First-principles data

Q: What does rev-vdW-DF2 give for AgTlS (P4/nmm) (remark: without LO-TO splitting)?
A: The maximum zone-center phonon frequency (no LO-TO splitting) is 222 1/cm.

Q: What does MACE-MPA-0 (machine-learned potential) give for Ge2BiGaTe5 (Cm) (fixed Ge2BiSbTe5 cell) (remark: without LO-TO splitting)?
A: The maximum zone-center phonon frequency (no LO-TO splitting) is 165 1/cm.

Task: estimate the r2SCAN result for Sr4Rh4PbSi3 (I4mm) (remark: without LO-TO splitting).
Answer: maximum zone-center phonon frequency (no LO-TO splitting) 366 1/cm

Q: What does HSE06 give for SrAl2GaSi (I4mm) (remark: without LO-TO splitting)?
A: The maximum zone-center phonon frequency (no LO-TO splitting) is 325 1/cm.

Task: estimate the PBEsol result for Mo2W5 (R-3m) (remark: without LO-TO splitting).
Answer: maximum zone-center phonon frequency (no LO-TO splitting) 236 1/cm

Q: What does r2SCAN give for La2Mn2O3S2 (I4/mmm) (on the lattice of La2Fe2O3S2) (remark: without LO-TO splitting)?
A: The maximum zone-center phonon frequency (no LO-TO splitting) is 562 1/cm.

Task: estimate the r2SCAN result for Ba2HfFeO6 (Fm-3m) (remark: without LO-TO splitting).
Answer: maximum zone-center phonon frequency (no LO-TO splitting) 723 1/cm

Q: What does r²SCAN+D4 give for Cs3TeO4F (P-43m) (+3% biaxial strain in the (111) plane) (remark: without LO-TO splitting)?
A: The maximum zone-center phonon frequency (no LO-TO splitting) is 792 1/cm.

Q: What does HISS give for rock-salt indium arsenide (Fm-3m) (biaxial ε_∥ = -1%, (001) plane) (remark: without LO-TO splitting)?
A: The maximum zone-center phonon frequency (no LO-TO splitting) is 125 1/cm.
Measurements on unstrained InAs (F-43m) find a highest zone-centre phonon of 215 cm⁻¹ (polycrystal, far-infrared reflectivity).

Q: What does PET-OMat-S (machine-learned potential) give for BaSrBi10 (C2/m) (remark: doubtful: it relaxed to a cell whose proportions differ from the given one's by over 8%; without LO-TO splitting)?
A: The maximum zone-center phonon frequency (no LO-TO splitting) is 97 1/cm.

Q: What does r2SCAN give for BaMg4Ga2Al (P4/mmm) (remark: without LO-TO splitting)?
A: The maximum zone-center phonon frequency (no LO-TO splitting) is 292 1/cm.

Task: estimate the HSE06 result for cobalt monosilicide (Pnma) (biaxial ε_∥ = +1.2%, (001) plane) (remark: without LO-TO splitting).
Answer: maximum zone-center phonon frequency (no LO-TO splitting) 423 1/cm
Experimentally, unstrained CoSi (P213) has a highest zone-centre phonon of 420 cm⁻¹ (single crystal, infrared reflectivity).

Task: estimate the SevenNet-0 (machine-learned potential) result for Ba3CdN2O (P4/mmm) (fixed Ba3CoN2O cell) (remark: without LO-TO splitting).
Answer: maximum zone-center phonon frequency (no LO-TO splitting) 625 1/cm

Task: estimate the PET-OMat-S (machine-learned potential) result for Rb3TlCl4 (I4/mmm) (remark: without LO-TO splitting).
Answer: maximum zone-center phonon frequency (no LO-TO splitting) 117 1/cm

Q: What does LDA give for BaCaO2 (P4/mmm) (remark: without LO-TO splitting)?
A: The maximum zone-center phonon frequency (no LO-TO splitting) is 377 1/cm.

Task: estimate the HSE06 result for trinickel silicide (Pm-3m) (shear strain of +2.25% between the [110] and [001] directions) (remark: without LO-TO splitting).
Answer: maximum zone-center phonon frequency (no LO-TO splitting) 340 1/cm

Q: What does optPBE-vdW give for COSe (R3m) (fixed COS cell) (remark: without LO-TO splitting)?
A: The maximum zone-center phonon frequency (no LO-TO splitting) is 1938 1/cm.

Q: What does r2SCAN give for ZrAu2 (I4/mmm) (fixed NbAu2 cell) (remark: without LO-TO splitting)?
A: The maximum zone-center phonon frequency (no LO-TO splitting) is 207 1/cm.

Task: estimate the Stillinger-Weber (force field) result for CdZn3S3Te (Cm) (uniaxial strain ∥ [100]: -1.5%) (remark: without LO-TO splitting).
Answer: maximum zone-center phonon frequency (no LO-TO splitting) 438 1/cm

Q: What does PET-OMat-S (machine-learned potential) give for Rh3Al5 (P4mm) (remark: without LO-TO splitting)?
A: The maximum zone-center phonon frequency (no LO-TO splitting) is 365 1/cm.

Task: estimate the PBEsol result for ScAu3Al2 (P4/mmm) (remark: without LO-TO splitting).
Answer: maximum zone-center phonon frequency (no LO-TO splitting) 251 1/cm

Task: estimate the PET-OMat-S (machine-learned potential) result for CuZnBi (F-43m) (fixed CuSnBi cell) (remark: without LO-TO splitting).
Answer: maximum zone-center phonon frequency (no LO-TO splitting) 85 1/cm

Task: estimate the LDA result for LaCoIn5 (P4/mmm) (remark: without LO-TO splitting).
Answer: maximum zone-center phonon frequency (no LO-TO splitting) 197 1/cm

Task: estimate the EAM (force field) result for TaPt2 (Immm) (at 3 GPa) (remark: doubtful: it relaxed to a cell whose proportions differ from the given one's by over 8%; without LO-TO splitting).
Answer: maximum zone-center phonon frequency (no LO-TO splitting) 147 1/cm

Task: estimate the r2SCAN result for Zn5S2SeTe2 (Cm) (biaxial ε_∥ = -2%, (001) plane) (remark: without LO-TO splitting).
Answer: maximum zone-center phonon frequency (no LO-TO splitting) 311 1/cm

Q: What does PBEsol give for Ir5InAl4 (P4/mmm) (remark: without LO-TO splitting)?
A: The maximum zone-center phonon frequency (no LO-TO splitting) is 439 1/cm.

Q: What does PBEsol give for MnP-type vanadium monosulfide (remark: without LO-TO splitting)?
A: The maximum zone-center phonon frequency (no LO-TO splitting) is 412 1/cm.

Q: What does r2SCAN give for ZnGa7 (Fm-3m) (remark: without LO-TO splitting)?
A: The maximum zone-center phonon frequency (no LO-TO splitting) is 167 1/cm.

Q: What does PBEsol give for Sr4GeTe5 (I4/mmm) (remark: without LO-TO splitting)?
A: The maximum zone-center phonon frequency (no LO-TO splitting) is 155 1/cm.

Task: estimate the MEAM (force field) result for omega-phase titanium (uniaxial strain ∥ [0001]: +0.75%) (remark: without LO-TO splitting).
Answer: maximum zone-center phonon frequency (no LO-TO splitting) 254 1/cm

Task: estimate the r2SCAN result for Ta3MoAs4 (C2) (remark: without LO-TO splitting).
Answer: maximum zone-center phonon frequency (no LO-TO splitting) 276 1/cm

Task: estimate the PET-OMat-S (machine-learned potential) result for NbSi5C6 (P3m1) (remark: without LO-TO splitting).
Answer: maximum zone-center phonon frequency (no LO-TO splitting) 866 1/cm